Computed values

At the PBEsol level, Bi2 O8 Sb1 V1 (I-4) shows a volume of 13.1 Å³ per atom.

At the MACE-MPA-0 (machine-learned potential) level, Mg1 Se2 Te3 Zn4 (P1) shows a volume of 28.0 Å³ per atom.

According to HSE06, C1 S1 Sc1 Y1 (P-6m2) has a volume of 17.1 Å³ per atom.

According to Stillinger-Weber (force field), wurtzite CdS (P63mc) (-1.5% uniaxial strain along [1-100]) has a volume of 24.6 Å³ per atom. Experiment gives unstrained CdS (P63mc) a volume of 25.12 Å³/atom (diffraction).

At the SevenNet-l3i5+D3(BJ) (machine-learned potential) level, Br2 Cl1 Nb1 O1 (C2) shows a volume of 25.2 Å³ per atom.

According to r2SCAN, Se5 Te3 Zn8 (P3m1) has a volume of 24.9 Å³ per atom.

At the r2SCAN level, Ge1 K2 Mg1 Se4 (I-42m) shows a volume of 27.2 Å³ per atom.

At the r2SCAN level, InAl3GaPAs4 (Cm) shows a volume of 23.4 Å³ per atom.

At the HSE06+D3(BJ) level, TiPt2Se6 (P-3m1) (at 8 GPa) shows a volume of 18.1 Å³ per atom.

At the MS0 level, magnesium boron nitride (P4/mmm) (+1.6% biaxial strain in the (001) plane) shows a volume of 10.9 Å³ per atom. Measurements on unstrained Mg3BN3 (P63/mmc) find a volume of 12.46 Å³/atom (diffraction).

According to r2SCAN, Ga3 Ge2 O14 Sb1 Sr3 (P321) has a volume of 13.6 Å³ per atom.

According to r2SCAN, CsRbPb2I6 (Pmn21) has a volume of 45.4 Å³ per atom.